Bi₂SnHg, (11-20) film, about 9 Å thick ({110} on the underlying cubic axes), with Zn for the outermost Hg by HISS (remark: doubtful) -> density of states N(E) averaged over approximately E_F ± 0.2 eV 0.429 states/eV per atom
Zn₂CdS₃ in #157 by r2SCAN -> length of lattice vector a 6.787 angstrom, cell length c 6.436 angstrom
La3Ag4Sn2Ge2 in C2/m, Al substituting for Sn, 1 in 6 by rev-vdW-DF2 (remark: doubtful: it includes the strain energy of another functional's geometry) -> substitutional energy 0.28 eV
SnSr₂O₄ in #138, Pd_Sn, 1 in 4 by HSE06 -> calculated maximum bandgap in the neighbourhood of the Fermi energy 2.561 eV, calculated E_LUMO − E_HOMO 2.561 eV [experimental value: undoped SnSr2O4 (Cmce): optical gap = 4.6 eV (roughly, at an unstated temperature, by optical absorption)]
Cu₂SrBaSi₂ in #164 by r2SCAN -> average volume per atom 23.9 Å3/atom
GeS in P63mc by HISS -> calculated bandgap 0.50 eV [experimental value: GeS (phase not stated): band gap = 1.65 eV (indirect, bulk)]
In₂Mg in #8, (010) face, 8.4 Å film by PET-OMAD-S (machine-learned potential) -> surface energy per unit area 0.54 J/m²
Ti₅ZrHfSc in #38 by r2SCAN -> theoretical density 5.915 g/cm^3, average nearest-neighbor distance 2.945 angstrom, length of lattice vector a 4.773 angstrom, cell length b 6.144 angstrom, cell length c 10.61 angstrom, average distance from Zr to its 12 nearest neighbors 3.036 angstrom